{"formula": "BaMnO8S2", "sg": "R-3, no. 148", "xc": "r2SCAN+U", "mean atomic volume [Å³ per atom]": 13.1}
{"formula": "yttrium ruthenium oxide (Y2RuO6)", "sg": "P21/c, no. 14", "xc": "DFT-r2SCAN", "mean atomic volume [Å³ per atom]": 12.8}
{"formula": "BLi3O8P2", "sg": "P-1, no. 2", "observed": "volume = 9.97 Å³/atom (293 K, diffraction)", "xc": "DFT-r2SCAN", "mean atomic volume [Å³ per atom]": 10.0}
{"formula": "indium molybdenum sulfide (InMo4S8)", "sg": "F-43m, no. 216", "xc": "DFT-r2SCAN", "mean atomic volume [Å³ per atom]": 18.9}
{"formula": "magnesium nickel oxide (Mg2NiO3)", "sg": "Immm, no. 71", "xc": "r2SCAN+U", "mean atomic volume [Å³ per atom]": 9.2}
{"formula": "Ba2Zr3O8", "sg": "C2/m", "xc": "DFT-r2SCAN", "mean atomic volume [Å³ per atom]": 16.7}
{"formula": "BLa3O3S3", "sg": "P-1, no. 2", "xc": "DFT-r2SCAN", "mean atomic volume [Å³ per atom]": 19.2}
{"formula": "ordered CuAlTe1.5S0.5", "sg": "C2, no. 5", "xc": "r2SCAN+rVV10", "mean atomic volume [Å³ per atom]": 24.5}
{"formula": "BaIn2S2Te2", "sg": "Cccm, no. 66", "xc": "r2SCAN+rVV10", "mean atomic volume [Å³ per atom]": 33.3}
{"formula": "CdIn2SiAs4", "sg": "I-42m", "xc": "r2SCAN+rVV10", "mean atomic volume [Å³ per atom]": 25.9}
{"formula": "LiBa2AlS4", "sg": "P21/m", "xc": "r2SCAN+rVV10", "mean atomic volume [Å³ per atom]": 24.6}
{"formula": "BaCo3H2O10V2", "sg": "R-3m, no. 166", "observed": "volume = 11.82 Å³/atom (298 K, diffraction)", "xc": "r2SCAN+U", "mean atomic volume [Å³ per atom]": 11.8}